Computed values

CoO₂Zn in P3m1, trigonal, biaxially strained by +2.4% in the (0001) plane
functional: rigid-ion Morse (force field)
energy relative to the unstrained cell: 5.868 meV/atom
mean in-plane stress, positive in tension: 2.870 GPa

BaFe₂O₈P₂ in P1̄, triclinic, under uniaxial strain of +1.6% in the [010] direction
functional: PBE
volume: 12.7 Å³/atom

MgOSSr in R3m, rhombohedral, at a pressure of 8 GPa
functional: PBE
hole mass (harmonic mean over directions): 0.632 m_e

Ca₂Ge₄HfMg₂Sc in Amm2, orthorhombic, biaxially strained by -1.6% in the (001) plane
functional: PBEsol+SOC
density of states within about 0.2 eV of the Fermi level: 0.366 states/eV per atom

CdHgTe₂ in R3m, rhombohedral
functional: PBE
energy relative to the P-6m2 structure: -148.3 meV/atom

lithium nitride in P6/mmm, hexagonal, biaxially strained by +3% in the (101̄0) plane
functional: PET-MAD-S 1.6 (machine-learned potential)
volume: 11.5 Å³/atom
experimental value: unstrained Li3N (P6/mmm): volume 11.36 Å³/atom (diffraction)

MoS₄W in P3̄m1, trigonal, biaxially strained by +1.5% in the (0001) plane
functional: GFN1-xTB (tight binding)
energy relative to the unstrained cell: 5.056 meV/atom
mean in-plane stress, positive in tension: 3.042 GPa

Hf₂NbS₈Ti in Cmm2, orthorhombic
functional: PBEsol
density of states within about 0.4 eV of the Fermi level: 0.398 states/eV per atom